Computed values

compound, space group, case, theory, remark, result, measured
MnCd₃As₂I₂, P3m1, FM, DFT-r2SCAN, doubtful: it includes the strain energy of another functional's geometry, heat of formation -0.38 eV atom⁻¹, -
α-CoNaO₂, -, -, DFT-PBEsol, -, theoretical minimum direct energy gap 0.925 eV, -
NiAs-type MnSe, -, "ε_biax = +2% in the (0001) plane, all other strains zero", PBE0, -, theoretical minimum direct energy gap 3.182 eV; largest local magnetic moment (spin contribution) 4.446 μB, MnSe (F-43m): band gap 3.4 eV (film)
fergusonite YNbO4, C2/c, +0.75% uniaxial strain along [001], r2SCAN+rVV10, doubtful, CBM effective mass 1.52 m_e, -
EuZn₂Ge₂ (europium zinc germanide), P4/nmm, "ε_biax = +4.5% in the (110) plane, all other strains zero", DFT-PBEsol, -, mean nearest-neighbour distance 2.705 Å; min. Eu–1NN distance 3.255 Å; maximum distance from Eu to its first-shell neighbors 3.490 Å, -
ZrSrB₄C₄, P4/m, -, DFT-PBEsol, -, "near-Fermi-level density of states (DOS, window half-width ≈ 0.2 eV) 0.098 states/eV per atom", -
B1 CsF, -, -, PET-MAD-S 1.6 (machine-learned potential), without LO-TO splitting, highest Γ-point phonon frequency 128 cm-1, "CsF (Fm-3m): highest zone-centre phonon 127 cm⁻¹ (film, far-infrared transmission)"
Re₃MoS₄Te₄, R3m, -1.5% (0001) biaxial strain, LDA+SOC, -, "near-Fermi-level density of states (DOS, window half-width ≈ 0.4 eV) 0.242 states/eV per atom", -
SbVS₄, P6̄m2, -, r2SCAN+rVV10, -, "near-Fermi-level density of states (DOS, window half-width ≈ 0.2 eV) 0.306 states/eV per atom; spin polarisation near the Fermi level 18.21 %; largest local magnetic moment (spin contribution) 1.133 μB", -
SrSb2Ta2O9, I4/mmm, at 4 GPa, DFT-r2SCAN, -, length of lattice vector a 3.872 Å; c-axis lattice parameter 23.55 Å; density ρ 7.873 g/cc; mean nearest-neighbour distance 2.075 Å; average of the 4 shortest interatomic distances from the Sb site 2.223 Å, -
TiVO₄ (titanium vanadium oxide), P2₁/m, -4.5% (100) biaxial strain, DFT-PBE, -, b 3.545 Å; c-axis lattice parameter 8.615 Å, -
ordered K₁.₅Li₁.₅Bi, P6̄m2, -, PET-OMat-S (machine-learned potential), -, cell volume per atom 35.1 Å^3/atom, -
Ta₃WC₄ (tantalum tungsten carbide), C2/m, "C2/m ordering, 46% unlike pairs", DFT-r2SCAN, -, "near-Fermi-level density of states (DOS, window half-width ≈ 0.4 eV) 0.250 states/eV per atom", -
Janus SnSSe, P3m1, -, DFT (LDA), -, CBM effective mass 0.28 m_e, -
TiNiSb (titanium nickel antimonide), F4̄3m, -, rSCAN, -, theoretical Eg 0.00 eV, -
In₃NSb₂, Immm, cell parameters taken from In₃NAs₂, DFT-PBE, -, "near-Fermi-level density of states (DOS, window half-width ≈ 0.2 eV) 0.306 states/eV per atom", -